First-principles data

Experiment gives unstrained BP (F-43m) a band gap of 2.0 eV (298 K). At the GW (G0W0 from PBE) level, BP (F-43m) (on the lattice of BAs) shows a theoretical band gap E_g of 2.13 eV.
At the PBEsol level, GeTi₂SnS₆ (P4/mmm, #123) shows a volume of 20.3 Å^3/atom.
At the PBE level, GeTiO4 (Cmmm) shows a formation energy per atom of -2.32 eV/atom.
Measurements on Al0.2In0.8P (P63mc) find a band gap of 1.8 eV (nanostructure, 300 K, broad cathodoluminescence peak assigned to the shell). At the HSE06@PBE level, In₄AlP₅ (Imm2, #44) (at 4 GPa) shows a theoretical minimum direct energy gap of 1.889 eV.
According to PBE, NbW3S8 (Pmm2) (+2.4% uniaxial strain along [001], other dimensions held) has a theoretical band gap E_g of 0.00 eV.
At the GFN1-xTB (tight binding) level, a nanosheet of NbW₂S₆ (uniaxial strain of -1.2% parallel to the shortest primitive vector) shows an electronic DOS in a window of about ±0.2 eV centered on the Fermi energy of 0.649 states/eV per atom, an energy relative to the unstrained structure of 1.342 meV per atom and an in-plane uniaxial stress (+ tensile, − compressive) of -1.102 N/m.
Measurements on Ti (P63/mmc) find a shear modulus of 44.8 GPa (99.0% Ti). Measurements on Ti (hcp, P63/mmc) find a Young's modulus of 110 GPa. According to WC, titanium (Ti) (Fm3̄m, #225) has an electronic DOS in a window of about ±0.2 eV centered on the Fermi energy of 1.649 states/eV per atom, an average electron speed at the Fermi level of 3.563 10⁵ m/s, a Voigt–Reuss–Hill shear modulus of 36.48 GPa, a polycrystalline Young's modulus (Hill) of 99.13 GPa, an elastic modulus C11 of 140.0 GPa and an elastic modulus C12 of 105.4 GPa.
At the LDA level, HfCoB₂ (I4̄m2, #119) (remark: doubtful: it includes the strain energy of another functional's geometry) shows a formation energy per atom of -0.57 eV/atom.
At the LDA level, YbSnWO6 (P4mm) shows an electronic DOS in a window of about ±0.2 eV centered on the Fermi energy of 0.693 states/eV per atom.
According to PET-OMat-S (machine-learned potential), AgMn₄O₈ (R3̄m, #166) (remark: without LO-TO splitting) has a highest optical phonon frequency at Γ of 566 cm⁻¹.
Measurements on Au (phase not stated) find a longitudinal speed of sound of 3.24 km/s (bulk (plate) velocity), a transverse speed of sound of 1200 m/s (from measured elastic properties) and a Debye temperature of 165 K (limit as T approaches 0 K). At the PBEsol level, hcp Au (P63/mmc) shows a longitudinal acoustic velocity (polycrystalline average) of 3.335 km s⁻¹, a shear sound speed (polycrystalline) of 1.254 km s⁻¹ and a Debye temperature Θ_D from the average sound velocity of 164.7 K.
According to PBEsol+D3(BJ)-ATM, mercuric oxide (HgO) (P3₂21, #154) (-0.75% axial strain in the [11̄00] direction) has an energy relative to the unstrained structure of 0.122 meV per atom and a uniaxial normal stress (compression negative) of -0.290 GPa.
According to r2SCAN+rVV10, ZrWTi₂Si₄ (Pmm2, #25) has an electronic DOS in a window of about ±0.2 eV centered on the Fermi energy of 0.494 states/eV per atom.
According to PBE+D3(BJ), In₃GaSe₃S (P3m1, #156) (+3% (0001) biaxial strain) has a cell parameter a of 4.047 Å, a c of 15.92 Å, a D_calc of 5.025 g/cc, a mean nearest-neighbour distance of 2.614 Å, a shortest In–X distance (X in the first shell) of 2.572 Å and a longest In bond length in the first coordination shell of 2.794 Å.
At the PET-OMat-S (machine-learned potential) level, thallium bismuth sulfide (TlBiS₂) (R3̄m, #166) (-1.2% axial strain in the [112̄0] direction) shows a lowest Γ-point phonon frequency excluding acoustic modes (imaginary reported as negative) of 36.54 cm⁻¹.
According to HSEsol, a nanosheet of Sn₄S₅Se₃ (uniaxially strained in-plane by +0.5%, normal to a shortest lattice vector) (remark: doubtful) has an IP of 6.68 eV.
At the B3LYP level, Cd₂HgTe₃ (P3m1, #156) shows a theoretical minimum direct energy gap of 1.211 eV.
According to PBE, ferroelectric LiTaO3 (R3c) (+1.2% biaxial strain in the (0001) plane) has a strain along the (0001) plane normal of -0.689 %.
According to PBE+U, LiScV2O7 (C2) has a highest spin magnetic moment among all atomic sites of 0.000 μB.
According to PBE, Na2PdO6 (R-3) has a formation energy per atom of -0.55 eV/atom.
Experiment gives Ni3B (Pnma) a formation enthalpy of -88.9 kJ/mol (orthorhombic, 298 K). According to SevenNet-0 (machine-learned potential), trinickel boride (Ni₃B) (Pnma, #62) has a formation energy per atom of -0.28 eV/atom.
At the PBE+D3(BJ) level, LuOBiS₂ (P4/nmm, #129) (same cell size and shape as LaOBiS₂) (remark: without LO-TO splitting) shows a highest optical phonon frequency at Γ of 474 cm⁻¹.
At the r2SCAN level, Ag₆ZnSi (Pmm2, #25) shows a formation energy per atom of 0.09 eV/atom.
At the LDA level, NiIn₃ (P6₃/mmc, #194) shows an electronic DOS in a window of about ±0.2 eV centered on the Fermi energy of 0.477 states/eV per atom and a relative energy vs. the Immm polymorph of 164.9 meV per atom.